First-principles data

ordered TaGe₀.₂₅Sn₀.₇₅ [Cmmm] by HSE06 → V/N 19.0 Å³ per atom
Ti₆IrBi [Pm-3], (001) in-plane biaxial strain of +1.5%, no out-of-plane cell relaxation by vdW-DF → calculated Eg 0.00 eV
silicon diselenide [P6₃22] by N12 → V/N 33.3 Å³ per atom; vs measured: SiSe2 (Ibam): volume 28.25 Å³/atom (diffraction)
NbVN₂ [Imm2], uniaxial strain ∥ [001]: -1.2% by PBEsol (remark: doubtful) → bulk resistivity at room temperature 25.6 micro-ohm cm
La₂ZnO₄ [I4/mmm] by r²SCAN → formation enthalpy -3.03 eV atom⁻¹
Sr₂IrCuN₂ [Pmmm], lattice parameters set to Ca₂IrCuN₂ values by r²SCAN → average DOS within approximately ±0.2 eV of the Fermi level 0.285 states/eV per atom
Ru₂ZrN [Cmmm] by r²SCAN → V/N 14.0 Å³ per atom
PtIrSi [P4/nmm], lattice parameters set to PtNiSi values by r²SCAN → mean distance to the closest neighbouring atom 2.252 angstrom, mean distance d_avg of the 12 nearest atoms from the Ir site 2.579 angstrom
Nb₇Pt [I4/mmm] by MS1 → V/N 17.3 Å³ per atom
PdSe₂Br₆ [P-1], under 1 GPa by rVV10 (remark: without LO-TO splitting) → ω_max(Γ) 256 cm-1
Ti₆Cd₂Cu [Fmmm], uniaxial strain ∥ [010]: +1.5% by PET-MAD-S 1.6 (machine-learned potential) → wavenumber of the lowest-lying optical phonon at the Brillouin zone centre (negative if imaginary) 80.09 cm-1
InGa6P7 [Imm2], +2.4% biaxial strain in the (001) plane by PBEsol → a 3.979 angstrom, b-axis length 27.90 angstrom, c-axis length 5.376 angstrom, crystal density 4.173 g/cm³, mean distance to the closest neighbouring atom 2.385 angstrom, min. Ga–1NN distance 2.367 angstrom
In₂SbTe [P4/mmm], lattice parameters set to Sc₂SbTe values by r²SCAN → average DOS within approximately ±0.2 eV of the Fermi level 0.247 states/eV per atom, mean Fermi speed 12.15 10⁵ m/s
Zr₂GaC [R3m] by PET-MAD-S 1.6 (machine-learned potential) → formation enthalpy -0.83 eV atom⁻¹
MgYPtGe2 [I-4m2] by PBEsol (remark: without LO-TO splitting) → ω_max(Γ) 313 cm-1
strontium orthostannate [Cmce], (100) in-plane biaxial strain of -3%, no out-of-plane cell relaxation by MACE-MPA-0+D3(BJ) (machine-learned potential) (remark: without LO-TO splitting) → ω_max(Γ) 814 cm-1
IrNiCu2 [P4mm] by PET-OMat-S (machine-learned potential) → formation enthalpy 0.07 eV atom⁻¹
Ga₂Al₃N₃P₂ [R3m], under 5 GPa by rVV10 → average DOS within approximately ±0.2 eV of the Fermi level 0.086 states/eV per atom
Sr₃Ga₃Ge₂SbO₁₄ [P321], (0001) in-plane biaxial strain of +3%, no out-of-plane cell relaxation by r2SCAN+D3(BJ) → calculated direct gap Eg,dir 3.756 eV
NaFePb₂O₆ [R3] by PBEsol → average DOS within approximately ±0.2 eV of the Fermi level 0.415 states/eV per atom, spin polarisation near the Fermi level -54.76 %, maximum local spin moment 1.504 μB
Hf₃InN [Pm-3m] by HSE06 → wavenumber of the lowest-lying optical phonon at the Brillouin zone centre (negative if imaginary) -79.50 cm-1
CdAlSiN₃ [P2₁] by vdW-DF-cx → calculated Eg 2.09 eV
Ir₂Au [I4/mmm], lattice parameters set to Ir₂Pt values by r2SCAN+SOC → average DOS within approximately ±0.2 eV of the Fermi level 0.998 states/eV per atom, mean Fermi speed 3.723 10⁵ m/s
LaInS2 [R3m] by PET-OMAD-S (machine-learned potential) → K0 41 GPa
Ag2InO4 [I41/a] by r²SCAN → wavenumber of the lowest-lying optical phonon at the Brillouin zone centre (negative if imaginary) 90.15 cm-1
TeSe₃O₁₂ [P2] by HSE06 → calculated Eg 2.85 eV
Al5N2P3 [R3m] by PET-MAD-S 1.6+D3(BJ) (machine-learned potential) → V/N 15.8 Å³ per atom
NiAl₂ [Fm-3m] by HSE06 (remark: doubtful) → average DOS within approximately ±0.4 eV of the Fermi level 0.299 states/eV per atom
Hf3Mn2In [Cmmm] by HSE06 (remark: doubtful: a missing or small moment may come from starting with too little spin, or none) → V/N 17.8 Å³ per atom
IrPTe [Pmn2₁] by PBEsol (remark: doubtful: the gap is so narrow that the bands may be inverted) → hole conductivity effective mass (directional harmonic mean) 0.267 m_e
Zr₂Nb₂CoIrSi₄ [C222] by PBEsol → longitudinal sound speed in the polycrystalline material 5.583 km/s, transverse sound velocity vt of the polycrystalline aggregate 2.457 km/s, Debye temperature from elastic constants 328.3 K
Sr₂BiF₂ [I4/mmm] by GAM → average DOS within approximately ±0.2 eV of the Fermi level 0.151 states/eV per atom